First-principles data

Ge2Mg2NiZn (P-4m2) by DFT-PBEsol -> cell volume per atom 16.3 Å³ per atom
AgO12Sr2V3Zn2 (I41/acd) by DFT (r2SCAN) -> cell volume per atom 12.8 Å³ per atom
BiO2 (C2/c) by DFT (r2SCAN) -> cell volume per atom 14.3 Å³ per atom [expt.: volume = 13.98 Å³/atom (diffraction)]
LaScSi2O4N2 (C2/c) by hybrid DFT (HSE06) -> cell volume per atom 12.0 Å³ per atom
Cu3TiTa3O11 (Cc) by DFT (r2SCAN) -> cell volume per atom 11.5 Å³ per atom
As4GeMg2Si (I-4) by r2SCAN+rVV10 -> cell volume per atom 23.8 Å³ per atom
BiO10Ta3 (Pmm2) by r2SCANh -> cell volume per atom 14.2 Å³ per atom
S4SiSn2 (P21) by r2SCAN+rVV10 -> cell volume per atom 24.4 Å³ per atom
Pd2Se4Si (I41/amd) by r2SCAN+rVV10 -> cell volume per atom 20.9 Å³ per atom
alpha-MoB2 (P6/mmm) by DFT (r2SCAN) -> cell volume per atom 8.7 Å³ per atom [expt.: volume = 8.36 Å³/atom (diffraction)]
NW7 (I4/mmm) by DFT (r2SCAN) -> cell volume per atom 14.6 Å³ per atom
LuO6RbSbY (C2) by r2SCAN0 -> cell volume per atom 16.2 Å³ per atom
In3Se2Te2 (C2/m) by r2SCAN+rVV10 -> cell volume per atom 27.9 Å³ per atom
iridium diphosphide (Fdd2) by DFT (r2SCAN) -> cell volume per atom 15.3 Å³ per atom
Heusler Pd2HfAl (Fm-3m) by DFT (r2SCAN) -> cell volume per atom 16.3 Å³ per atom
NF3 (I-43m) by rev-vdW-DF2 -> cell volume per atom 16.2 Å³ per atom